Computed values

## Ba1 Ga6 Pd4 (P-6m2, #187)
r²SCAN results
volume: 17.9 Å3/atom

## Ge1 Ni1 O3 (R-3, #148)
r²SCAN results
volume: 9.6 Å3/atom

## rhombohedral As2Te3
r2SCAN+D4 results
volume: 28.5 Å3/atom
experiment: As2Te3 (C2/m): volume 28.25 Å³/atom (diffraction)

## Bi2 In1 S4 (R-3m, #166)
r2SCAN+rVV10 results
volume: 25.0 Å3/atom

## Ge1 Ru1 V2 (Ama2, #40)
r²SCAN results
volume: 13.3 Å3/atom

## As1 In1 Se1 Zn1 (Pmn21, #31)
r²SCAN results
volume: 25.6 Å3/atom

## ilmenite MgSnO3
r2SCAN+rVV10 results
volume: 11.2 Å3/atom

## Mg2Cu3Zn (R-3m)
r²SCAN results
volume: 14.4 Å3/atom

## Ag5 Cd5 Li2 (C2/m, #12)
r²SCAN results
volume: 18.2 Å3/atom

## SrNi4O8 (C2/m)
r2SCAN+U results
volume: 12.4 Å3/atom

## HfGe2 (Cmcm)
r²SCAN results
volume: 17.8 Å3/atom
experiment: volume 18.03 Å³/atom (diffraction)

## Co8 Hf3 Zn1 (R3m, #160)
r²SCAN results
volume: 13.2 Å3/atom

## half-Heusler LiMgSb (F-43m)
r²SCAN results
volume: 24.3 Å3/atom

## LaV3O9 (P21/m)
HSE06+D3 results
volume: 12.8 Å3/atom

## O28 Ta5 Y11 (C2/m, #12)
r²SCAN results
volume: 12.9 Å3/atom

## Cu1 S4 Tl1 Y2 (Cmcm, #63)
HSE results
volume: 23.1 Å3/atom